{"formula": "orthorhombic ordered CaSe0.25Te0.75", "sg": "No. 65", "xc": "HSE06", "density [g/cm3]": 4.183, "⟨dNN⟩ [Å]": 3.102, "a-axis length [Å]": 8.880, "length of lattice vector b [Å]": 12.55, "length of lattice vector c [Å]": 4.434, "mean bond length between the Ca site and its 6 nearest neighbours [Å]": 3.138}
{"formula": "trigonal Sc2ZrTiIn2", "sg": "No. 164", "xc": "r²SCAN", "density [g/cm3]": 5.796, "⟨dNN⟩ [Å]": 2.958, "mean separation ⟨d⟩ between zirconium and its 14 closest neighbors [Å]": 3.252, "mean separation ⟨d⟩ between titanium and its 14 closest neighbors [Å]": 3.214}
{"formula": "monoclinic La2LuAlO6", "sg": "No. 14", "xc": "r²SCAN", "density [g/cm3]": 7.485, "⟨dNN⟩ [Å]": 2.052, "a-axis length [Å]": 5.627, "length of lattice vector b [Å]": 5.675, "length of lattice vector c [Å]": 9.739, "lattice angle β of the conventional cell [deg]": 124.8}
{"formula": "monoclinic AgCuCdGeSe2S2", "sg": "No. 5", "xc": "r²SCAN", "density [g/cm3]": 5.241, "⟨dNN⟩ [Å]": 2.368, "a-axis length [Å]": 8.060, "length of lattice vector b [Å]": 11.11, "length of lattice vector c [Å]": 5.708, "lattice angle β of the conventional cell [deg]": 134.2}
{"formula": "tetragonal ordered Al0.5In0.375Ga0.125", "sg": "No. 123", "xc": "r²SCAN", "density [g/cm3]": 5.401, "⟨dNN⟩ [Å]": 2.968, "a-axis length [Å]": 3.156, "length of lattice vector c [Å]": 16.12, "mean bond length between the Al site and its 12 nearest neighbours [Å]": 3.059}
{"formula": "orthorhombic CsKCu2Cd2S4", "sg": "No. 35", "xc": "HSE06", "density [g/cm3]": 4.034, "⟨dNN⟩ [Å]": 2.497, "a-axis length [Å]": 6.678, "length of lattice vector b [Å]": 14.17, "length of lattice vector c [Å]": 5.675, "mean separation ⟨d⟩ between cesium and its 18 closest neighbors [Å]": 3.979}
{"formula": "ilmenite-type manganese metastannate", "sg": "No. 148", "xc": "HSE06", "remark": "not the ground state", "density [g/cm3]": 6.112, "⟨dNN⟩ [Å]": 2.055, "a-axis length [Å]": 5.362, "length of lattice vector c [Å]": 14.51, "mean bond length between the Mn site and its 6 nearest neighbours [Å]": 2.236, "experiment": "a = 5.359, c = 14.505 Å (diffraction)"}
{"formula": "orthorhombic YRhAuCu", "sg": "No. 47", "xc": "r²SCAN", "density [g/cm3]": 11.11, "⟨dNN⟩ [Å]": 2.794, "a-axis length [Å]": 3.932, "length of lattice vector b [Å]": 3.969, "length of lattice vector c [Å]": 4.330, "mean bond length between the Cu site and its 12 nearest neighbours [Å]": 2.885}
{"formula": "monoclinic ordered Cs0.2K0.8F", "sg": "No. 12", "xc": "r²SCAN", "density [g/cm3]": 3.124, "⟨dNN⟩ [Å]": 2.640, "a-axis length [Å]": 12.79, "length of lattice vector b [Å]": 3.861, "length of lattice vector c [Å]": 9.495, "lattice angle β of the conventional cell [deg]": 119.4}
{"formula": "Zr3Al3Si2C4", "sg": "P-3m1", "xc": "r²SCAN", "density [g/cm3]": 4.644, "⟨dNN⟩ [Å]": 2.283, "a-axis length [Å]": 3.233, "length of lattice vector c [Å]": 18.13, "avg. 1NN shell distance (Zr site) [Å]": 2.275}
{"formula": "bcc elemental sodium", "case": "under biaxial strain of -2.25% in the (111) plane", "xc": "r²SCAN", "remark": "doubtful: the k-mesh, or the interpolation on it, may be too coarse", "density [g/cm3]": 1.042, "maximum first-shell Na–neighbour separation r_max [Å]": 3.720, "strain perpendicular to the (111) plane [%]": 1.656, "experiment": "unstrained Na (β, bcc, Im-3m): density 0.97 g/cm³ (293 K)"}
{"formula": "CuAg7S4", "sg": "Cm", "xc": "rVV10", "density [g/cm3]": 6.626, "⟨dNN⟩ [Å]": 2.499, "a-axis length [Å]": 15.26, "length of lattice vector b [Å]": 4.006, "length of lattice vector c [Å]": 8.653, "lattice angle β of the conventional cell [deg]": 116.2}
{"formula": "Sr3CaPt6Zn2", "sg": "R3m", "xc": "r²SCAN", "density [g/cm3]": 11.40, "⟨dNN⟩ [Å]": 2.801, "a-axis length [Å]": 5.658, "length of lattice vector c [Å]": 25.29, "mean separation ⟨d⟩ between calcium and its 16 closest neighbors [Å]": 3.246, "mean separation ⟨d⟩ between strontium and its 16 closest neighbors [Å]": 3.262}
{"formula": "ScCoNiB2", "sg": "I-4m2", "xc": "r²SCAN", "density [g/cm3]": 6.094, "⟨dNN⟩ [Å]": 2.126, "a-axis length [Å]": 3.432, "length of lattice vector c [Å]": 8.521, "mean bond length between the Sc site and its 16 nearest neighbours [Å]": 2.674}
{"formula": "rhombohedral Lu4S", "sg": "No. 166", "xc": "r²SCAN", "density [g/cm3]": 9.280, "⟨dNN⟩ [Å]": 3.000, "a-axis length [Å]": 3.576, "length of lattice vector c [Å]": 35.48, "avg. 1NN shell distance (Lu site) [Å]": 3.359}
{"formula": "rhombohedral Mg3BeS4", "sg": "No. 166", "xc": "r²SCAN", "density [g/cm3]": 2.679, "⟨dNN⟩ [Å]": 2.512, "a-axis length [Å]": 3.576, "length of lattice vector c [Å]": 35.30, "mean bond length between the Be site and its 6 nearest neighbours [Å]": 2.426}